Calculated properties

rhombohedral Ba3CaMn4O12 (space group No. 155); r2SCAN; magnetic moment: 0.61 μ_B/atom
rhombohedral Cs2O (space group No. 166); PBE; harmonic mean of the directional hole effective masses: 3.761 mₑ
face-centered cubic Pt; PBE; elastic constant C44: 61.75 GPa [experiment: C44 76.5 GPa (fcc)]
A15 V3As, biaxial ε_∥ = +0.5%, (110) plane; PBE; volume: 13.3 Å^3/atom
L21 Rh2CuSn; PET-OMat-S (machine-learned potential); v_L (polycrystal): 4.921 km s⁻¹; aggregate shear-wave velocity V_S: 2.462 km s⁻¹; θ_D from elastic constants: 333.5 K
monoclinic TaNb3Se8 (space group No. 10), uniaxial strain ∥ [100]: -0.75%; GFN1-xTB (tight binding); volume: 18.5 Å^3/atom
hexagonal VP2 (space group No. 191); PBE; volume: 13.2 Å^3/atom
orthorhombic BaI2 (space group Pnma); PBE+D3(BJ); lattice constant a: 8.808 Å; b: 5.271 Å; c-axis length: 10.63 Å; crystallographic density D_x: 5.263 g/cm³; nearest-neighbor distance averaged over all atoms: 3.489 Å; closest interatomic contact involving barium: 3.429 Å [experiment: a = 8.922, b = 5.304, c = 10.695 Å (quoted from Brackett et al., on the paper's own axes), density 5.15 g/cm³ (printed as specific gravity)]